Simulation summary

K<sub>3</sub>GaS<sub>3</sub> (P2<sub>1</sub>/c)
functional: r²SCAN
static dielectric constant: 7

Ag2MgSiS4 (I-42m)
functional: r2SCAN+rVV10
static dielectric constant: 8

BaSmCuS<sub>3</sub> (Cmcm)
functional: r2SCANh
static dielectric constant: 14

SrNi<sub>4</sub>O<sub>8</sub> (R-3m)
functional: r2SCAN+U, with HSE06's ε∞
static dielectric constant: 10

Ag<sub>2</sub>SiTe<sub>2</sub>Se (Cmc2<sub>1</sub>)
functional: r2SCAN+rVV10
static dielectric constant: 12

Cd2InMo3Se8 (R-3m)
functional: r2SCAN, with PBEsol+U's ε∞
static dielectric constant: 14

Cu2ZnSiTe4 (I-4)
functional: r2SCAN+rVV10
static dielectric constant: 12

Ba<sub>5</sub>Nb<sub>4</sub>O<sub>15</sub> (P-3m1)
functional: HSE06
static dielectric constant: 104
measured: static permittivity = 38.4 (polycrystal, microwave TE011 resonance)